Simulation summary

Mg4In3Cd (P4/mmm); PBEsol; volume 21.8 A^3/atom
Al2Ga2N3P (R3m, No. 160), under biaxial strain of +1% in the (0001) plane; PET-MAD-S 1.6 (machine-learned potential); volume 12.9 A^3/atom
Cd3SSe2 (P3m1); PBEsol; volume 27.0 A^3/atom
MnP-type PdSi (Pnma), at 1.5 GPa; PET-OMat-S (machine-learned potential); volume 14.9 A^3/atom; vs measured: PdSi (Pnma) at ambient pressure: volume = 14.65 Å³/atom (diffraction)
Sn2Co4CuMn (P4/mmm, No. 123), under biaxial strain of +1.5% in the (001) plane; PBEsol; volume 12.8 A^3/atom
SiO2 (silica) (P212121, No. 19), under biaxial strain of +1% in the (001) plane; PBEsol; volume 15.2 A^3/atom; vs measured: unstrained SiO2 (P212121): volume = 15.57 Å³/atom (diffraction)
CuNi5Sb2 (R-3m, No. 166), ordered, space group R-3m, 100% unlike pairs; r2SCAN; volume 12.8 A^3/atom
TaAl2C2 (Immm, No. 71), pressure: 4.5 GPa; r²SCAN+SOC; volume 11.6 A^3/atom
FeMnSi2 (P21, No. 4); r2SCAN; volume 11.4 A^3/atom
BeCa3Ge6 (Pm, No. 6); r²SCAN+SOC; volume 22.6 A^3/atom
TlZn2Au8 (C2/m, No. 12); SOGGA11; volume 18.2 A^3/atom
LiS8 (Cm), at 4.5 GPa; PET-MAD-S 1.6 (machine-learned potential); volume 19.6 A^3/atom
C54 titanium digermanide (Fddd, No. 70); PET-MAD-S 1.6 (machine-learned potential); volume 15.9 A^3/atom; vs measured: volume = 15.97 Å³/atom (diffraction)
AgAu7CuSn2 (Cm), -2.25% uniaxial strain along [100]; PBEsol; volume 18.2 A^3/atom
NiBa4 (Pm-3m, No. 221); PBEsol; volume 46.5 A^3/atom
GaRhHf (P-62m, No. 189); r²SCAN+SOC; volume 16.5 A^3/atom
Mn3Sn2 (Pnma), -2.25% biaxial strain in the (001) plane; HSE12 (remark: doubtful); volume 20.5 A^3/atom
TiTa4C5 (R-3m, No. 166); PBEsol; volume 10.7 A^3/atom
YbCs2BrCl3 (Cmcm, No. 63); PBEsol; volume 34.6 A^3/atom
cubic perovskite cadmium titanate; MACE-MPA-0 (machine-learned potential); volume 11.8 A^3/atom; vs measured: volume = 10.55 Å³/atom (diffraction)
PbV12As3 (Fm-3, No. 202); PBEsol; volume 13.5 A^3/atom
LaAl5Sr4 (P4/mmm, No. 123); MACE-MPA-0 (machine-learned potential); volume 29.6 A^3/atom
Mo3Re2V2 (C2/m, No. 12); r2SCAN; volume 14.7 A^3/atom
Cu3Al2InSe6 (C2); PET-OMat-S+D3(BJ) (machine-learned potential); volume 20.8 A^3/atom